Computed values

According to RS-DDH, BrClGe (C2/m, No. 12) (at 2 GPa) has a computed band gap of 3.49 eV.

At the N12 level, Cd2GaNaS2Se2 (Fmm2, No. 42) (remark: doubtful: it includes the strain energy of another functional's geometry) shows an energy of mixing from NaCd2GaS4 and NaCd2GaSe4 in the I-42m structure of 5.408 meV/atom.

According to SevenNet-l3i5 (machine-learned potential), intermetallic AgNi3Al4 (Cmmm, No. 65) (remark: doubtful: it relaxed to a cell whose proportions differ from the given one's by over 8%) has a volume of 13.1 Å³/atom.

At the DFT (r2SCAN) level, GeLi2PbS4 (I-42m, No. 121) (-1.2% uniaxial strain along [001]) shows a mean transverse strain of 0.361 %.

According to HISS, Ba2HgCu (R3m) (remark: without LO-TO splitting) has a highest zone-center phonon frequency of 122 cm-1.

According to hybrid DFT (HSE06), VMoP2 (Pmc21) has a computed band gap of 0.00 eV.

According to evGW@r2SCAN, BeSeTeZn (Pmc21, No. 26) has a computed band gap of 3.05 eV.

At the DFT (PBEsol) level, Mg2STe4Zn3 (R3m, No. 160) (+1.5% biaxial strain in the (11-20) plane) (remark: doubtful) shows a static dielectric constant of 10.2.

According to PET-OMat-S (machine-learned potential), In2AlN3 (indium aluminum nitride) (P-3m1, No. 164) (at 3 GPa) has a volume of 11.3 Å³/atom.

According to PBEsol+DMFT, intermetallic Ta5Nb3 (P4/mmm, No. 123) has a largest lasting moment of a d shell in the paramagnet of 0.146 μB, a largest instantaneous moment of a d shell of 1.736 μB and a mass enhancement of the quasiparticles of 1.048.

At the PET-MAD-S 1.6 (machine-learned potential) level, In3Al2NAs4 (R3m) shows a volume of 23.4 Å³/atom.

Measurements on Ti2Cu (I4/mmm) find a formation enthalpy of -24.6 kJ/mol (calorimetry). At the DFT (r2SCAN) level, intermetallic Ti2Cu (P21/m, No. 11) shows a formation energy of -0.05 eV/atom.

At the DFT (PBEsol) level, HfTaGaC (hafnium tantalum gallium carbide) (P-3m1, No. 164) (+0.5% biaxial strain in the (11-20) plane) shows a density of states within about 0.2 eV of the Fermi level of 0.280 states/eV per atom, an energy relative to the unstrained cell of 0.828 meV/atom and a mean in-plane stress, positive in tension of 1.808 GPa.

According to DFT (PBEsol), TaTiN2 (tantalum titanium nitride) (Pmn21, No. 31) has a density of states within about 0.2 eV of the Fermi level of 0.525 states/eV per atom, a shear modulus (Hill average) of 62.68 GPa, a Young's modulus (Hill average) of 172.2 GPa, a Poisson's ratio (Hill average) of 0.374, a longitudinal speed of sound in a polycrystal of 6.008 km/s and a transverse speed of sound in a polycrystal of 2.698 km/s.

According to DFT (PBEsol), intermetallic Ti2VRh (P4/mmm, No. 123) has a volume of 14.4 Å³/atom.

At the DFT (r2SCAN) level, intermetallic TaOs2In (Fm-3m, No. 225) shows a formation energy of -0.16 eV/atom.